First-principles data

Cd3SSe2 [P3m1] | r2SCAN | mean atomic volume 28 Å3/atom
Mo13Ti3 [Amm2] | EAM (force field) | mean atomic volume 16 Å3/atom
CaSr2BaSb2O [I4mm] | r2SCAN | mean atomic volume 31 Å3/atom
rutile SnO2 | SG4 | mean atomic volume 12 Å3/atom; vs measured: volume 11.91 Å³/atom (diffraction)
chloranil (C6Cl4O2), biaxially strained by +0.75% in the (001) plane | r2SCAN+D3(BJ) | mean atomic volume 17 Å3/atom; vs measured: unstrained C6Cl4O2 (P21/c): volume 17.01 Å³/atom (100 K, diffraction)
W2CuYO8 [P-1] | r2SCAN | mean atomic volume 13 Å3/atom; vs measured: W2CuYO8 (P1): volume 12.59 Å³/atom (diffraction)
CaO2 [C2/c] | HSE06 | mean atomic volume 12 Å3/atom
Nb5Ba2O9 [P4/mmm], biaxially strained by +1% in the (001) plane | HSE06 | mean atomic volume 13 Å3/atom; vs measured: unstrained Nb5Ba2O9 (P4/mmm): volume 13.29 Å³/atom (diffraction)
GaSb [P42/mnm] | MACE-MPA-0 (machine-learned potential) | mean atomic volume 32 Å3/atom
Ru2MnMg [R-3m] | HSE12s (remark: doubtful) | mean atomic volume 15 Å3/atom
Cu2Ni5Ti [I4/mmm], biaxially strained by +0.8% in the (001) plane | HSE06 | mean atomic volume 11 Å3/atom
FeGe2F6 [P-1] | rev-vdW-DF2 | mean atomic volume 16 Å3/atom
GaInAu2Te4 [I-42m] | SCAN+rVV10 | mean atomic volume 30 Å3/atom
Zr6GeSb2 [P-62m], P-62m order with 42% unlike pairs | PET-MAD-S 1.6 (machine-learned potential) | mean atomic volume 22 Å3/atom
V2Pt3S4Se6 [P3m1] | rev-vdW-DF2 | mean atomic volume 20 Å3/atom
W2Nb5 [R-3m] | HSE06 | mean atomic volume 17 Å3/atom
ReMoW2Se8 [Imm2], biaxially strained by +3% in the (010) plane | rev-vdW-DF2 | mean atomic volume 21 Å3/atom
C10H8N2S2 [P21/c] | PET-MAD-S 1.6+D3(BJ) (machine-learned potential) | mean atomic volume 11 Å3/atom; vs measured: volume 10.94 Å³/atom (153 K, diffraction)
CrCaF6 [R-3m] | PBEsol | mean atomic volume 12 Å3/atom; vs measured: CrCaF6 (R-3): volume 14.54 Å³/atom (diffraction)
Rb2Pt4SeS5 [Cm] | PET-OMat-S (machine-learned potential) | mean atomic volume 26 Å3/atom
Al4NiPt2Ru [Cmmm] | r2SCAN | mean atomic volume 13 Å3/atom
C10H6O2 [P-1] | r2SCAN+D3(BJ) | mean atomic volume 10 Å3/atom
pyrochlore-type Zr2La2O7, biaxially strained by -1.2% in the (111) plane | PET-OMat-S (machine-learned potential) | mean atomic volume 14 Å3/atom; vs measured: unstrained Zr2La2O7 (Fd-3m): volume 14.35 Å³/atom (diffraction)
tetragonal WB | PBEsol | mean atomic volume 10 Å3/atom; vs measured: volume 10.27 Å³/atom (diffraction)
cubic ZnTe | PBEsol+D3(BJ) | mean atomic volume 27 Å3/atom; vs measured: volume 28.22 Å³/atom (diffraction)
Pd2B [Pnnm] | PBEsol | mean atomic volume 12 Å3/atom; vs measured: volume 12.47 Å³/atom (diffraction)
AlCo2Si2 [P-3m1], biaxially strained by -2% in the (0001) plane | PBEsol | mean atomic volume 12 Å3/atom
Al3Au3Zr2Sc [Amm2], biaxially strained by +1% in the (001) plane | MACE-MPA-0 (machine-learned potential) | mean atomic volume 19 Å3/atom
RhIr2Cr [P4/mmm] | r2SCAN | mean atomic volume 14 Å3/atom
PtNO2F6 [Cmmm] | r2SCAN+D3(BJ) | mean atomic volume 12 Å3/atom
Ti2AlC [Cmmm] | r2SCAN | mean atomic volume 14 Å3/atom
Zn6S3Se2Te [R3m] | r2SCAN | mean atomic volume 22 Å3/atom